Computed values

[HISS] GaNPSb (P3m1, No. 156): C44 = 23.61 GPa, Poisson's ratio (Voigt–Reuss–Hill average) = 0.304, aggregate compressional wave velocity VP = 4.691 km s⁻¹, S-wave velocity of the polycrystalline material = 2.487 km s⁻¹, Debye temperature derived from elastic moduli = 312.9 K
[r²SCAN] LaAlO3 (lanthanum aluminate) (R-3, No. 148): calculated bandgap = 4.56 eV; vs lab value: LaAlO3 (R-3c): band gap 5.6 eV (single crystal, optical measurement)
[LDA] TaVSi2 (P2/m): density of states within about 0.2 eV of the Fermi energy = 0.630 states/eV per atom, ⟨vF⟩ = 4.919 10⁵ m/s
[r²SCAN] Sc2Se3 (R-3c), on the lattice of Sc2S3: calculated min. direct gap = 1.211 eV; vs lab value: unstrained Sc2Se3 (Fddd): band gap 2.13 eV
[HSE12] Hg2SSeTeZn (P21, No. 4): calculated min. direct gap = 1.147 eV
[HSEsol] AgNb5 (Cmmm, No. 65), ε_[100] = +1.5%, uniaxial: V/N = 17.4 Å³/atom
[LDA] MoSbBi (I4/mmm), +0.5% biaxial strain in the (001) plane: density of states within about 0.2 eV of the Fermi energy = 0.571 states/eV per atom
[LDA] NbO (Pm-3m): V/N = 12.3 Å³/atom; vs lab value: volume 12.44 Å³/atom (diffraction)
[PBEsol] AsGdNi (P63/mmc, No. 194), in the unit cell of LaNiAs (remark: without LO-TO splitting): maximum zone-center phonon frequency (no LO-TO splitting) = 229 cm-1
[LDA] AlInO3 (R32, No. 155): calculated bandgap = 2.54 eV
[WC] Al3Au2 (P-3m1, No. 164): density of states within about 0.2 eV of the Fermi energy = 0.283 states/eV per atom
[HSE06+BSE] GeN4O2Si3 (P1, No. 1): EB of the lowest-lying direct exciton = 0.556 eV, first bright exciton energy EX = 5.459 eV, BSE refractive index at 589 nm = 1.976